Computed values

r²SCAN gives the (001) surface of InPt2SbSe2 (space group P21) a surface formation energy of 0.46 J m-2.
r²SCAN predicts that 2H-molybdenum ditelluride (space group P63/mmc) has a cell volume per atom of 27.0 Å³/atom. In the lab, it shows a volume of 24.96 Å³/atom (diffraction).
r2SCAN+rVV10 predicts that the (100) surface of TlBiTe2 (space group Fd-3m) has a surface formation energy of 0.32 J m-2.
r2SCAN+U predicts that CoBe2CuO4 (space group I-4) has a magnetic moment of 0.00 μ_B/atom.